Calculated properties

formula & space group & case & measured & functional & remark & result \\
\hline
Sr2MnWO6 & P21/c & - & ordered moment 4.54 μB (for Mn, 2.4 K, neutron powder diffraction) & DFT-LDA & not the ground state & maximum local spin moment 4.324 Bohr magnetons \\
PbMoF6 & P312 & +1.5% uniaxial strain along [0001] & - & sX-LDA & - & maximum local spin moment 1.806 Bohr magnetons \\
CoAl2SO8 & Cmmm & - & - & HSE & - & maximum local spin moment 0.893 Bohr magnetons \\
Ruddlesden–Popper Sr$_{3}$Ru$_{2}$O$_{7}$ & I4/mmm & - & - & r²SCAN & doubtful: two programs disagree under PBEsol & maximum local spin moment 1.429 Bohr magnetons \\
CuMnCl3I & P1 & - & - & r²SCANh & - & maximum local spin moment 4.020 Bohr magnetons \\
monoclinic FeTaTe$_{3}$ & P2$_{1}$/m & (010)-layered antiferromagnetic order & - & HSE06+D3(BJ) & - & maximum local spin moment 2.932 Bohr magnetons \\
cubic perovskite KMnCl$_{3}$ & - & (111) in-plane biaxial strain of -3% & unstrained KMnCl3 (orthorhombic, Pnma): ordered moment 3.78 μB (for Mn, 1.4 K) & SCAN+rVV10 & - & maximum local spin moment 4.448 Bohr magnetons \\
Rb2MnF6 & P63mc & spins alternating (0001) planes & - & GGA-PBEsol & - & maximum local spin moment 2.376 Bohr magnetons; energy relative to the FM-initialized state 0.31 meV per Mn atom \\
monoclinic Li$_{5}$Fe$_{2}$Cr$_{5}$O$_{12}$ & C2 & - & - & PBE+U & - & maximum local spin moment 3.710 Bohr magnetons \\
rhombohedral Na$_{2}$OsCl$_{6}$ & R-3 & - & - & HSE & - & maximum local spin moment 1.622 Bohr magnetons \\
thortveitite-type Cu$_{2}$As$_{2}$O$_{7}$ & - & -1.6% axial strain in the [001] direction & - & r²SCAN & - & maximum local spin moment 0.707 Bohr magnetons; ΔE vs. the undeformed cell 0.885 meV/atom; uniaxial normal stress (compression negative) -1.264 GPa \\
tetragonal CrPt$_{5}$ & P4/mmm & +1% (001) biaxial strain, out-of-plane dimension fixed & - & vdW-DF2 & doubtful & maximum local spin moment 2.314 Bohr magnetons; ΔE vs. the undeformed cell 4.387 meV/atom; mean in-plane stress σ$_{∥}$ (positive = tensile) 0.240 GPa \\
trigonal Cu$_{2}$CrGaO$_{4}$ & P-3m1 & parallel spin configuration & - & GGA-PBEsol & - & maximum local spin moment 2.814 Bohr magnetons \\
CoSnF6 & I4/m & spins alternating (101) planes & - & GGA-PBEsol & - & maximum local spin moment 2.619 Bohr magnetons \\
monoclinic MnFeSi & Cm & - & - & r²SCAN & - & maximum local spin moment 2.470 Bohr magnetons \\
monoclinic BaAuNiF$_{6}$ & C2 & - & - & GGA-PBEsol & - & maximum local spin moment 1.556 Bohr magnetons \\
Ba2UMnS6 & Fm-3m & - & - & r²SCAN+SOC & - & maximum local spin moment 3.985 Bohr magnetons; maximum magnitude of the site-projected orbital moment 0.445 Bohr magnetons \\
Ca2AlCrF10 & P-1 & - & - & N12 & - & maximum local spin moment 2.752 Bohr magnetons \\
hexagonal CuFeO$_{2}$ & P6$_{3}$/mmc & ↑↑↓↓ spin order & CuFeO2 (delafosite, R-3m): ordered moment 4.4 μB (for Fe) & LDA (VWN) & - & maximum local spin moment 0.998 Bohr magnetons; energy referenced to the calculation started from parallel spins 3.447 meV per Fe atom \\
monoclinic CuAgBiF$_{8}$ & Cm & - & - & HSE & - & maximum local spin moment 0.810 Bohr magnetons \\
tetragonal Sr$_{3}$RuFe$_{2}$O$_{9}$ & P4/mmm & - & - & HSE & - & maximum local spin moment 3.890 Bohr magnetons \\
triclinic C$_{6}$H$_{6}$Cl$_{6}$FeO$_{9}$Ru$_{2}$ & P-1 & under an applied pressure of 0.5 GPa & - & vdW-DF-cx & - & maximum local spin moment 3.520 Bohr magnetons \\
monoclinic BaV$_{3}$O$_{8}$ & C2/m & (001) in-plane biaxial strain of +1% & - & HSE & - & maximum local spin moment 0.938 Bohr magnetons \\
trigonal RbMgCrBr$_{6}$ & P312 & - & - & SCAN & - & maximum local spin moment 2.776 Bohr magnetons \\
CuSiF6 & P-31c & - & - & mBEEF & - & maximum local spin moment 0.821 Bohr magnetons \\
rhombohedral Ni$_{2}$CrTaO$_{6}$ & R3 & - & - & HSE & - & maximum local spin moment 2.576 Bohr magnetons \\
BiI3-type FeCl$_{3}$ & - & - & ordered moment 4.3 μB (for Fe, 4.2 K, neutron diffraction) & r²SCAN+SOC & not the ground state & maximum local spin moment 3.991 Bohr magnetons; maximum magnitude of the site-projected orbital moment 0.026 Bohr magnetons \\
cubic ZrOsCoGa & F-43m & same cell size and shape as ZrFeCoGa & - & HSE & - & maximum local spin moment 0.001 Bohr magnetons \\
Mg2Mn2S3Te & Cm & spins up-up-down & - & MS1 & - & maximum local spin moment 4.401 Bohr magnetons; energy relative to the solution from a ferromagnetic initial guess -107.9 meV per Mn atom \\
MnSbS2Br & C2/m & -3% biaxial strain in the (001) plane, other dimensions held & - & HSEsol & - & maximum local spin moment 4.515 Bohr magnetons \\
trirutile Ta$_{2}$VO$_{6}$ & - & (100) in-plane biaxial strain of +2% & - & LAK & not the ground state & maximum local spin moment 2.510 Bohr magnetons \\
tetragonal BaSrMnZn2As2O2 & #107 & (001) biaxial strain, ε_∥ = +1%, ε_⊥ = 0 & - & HSE & - & maximum local spin moment 4.471 Bohr magnetons \\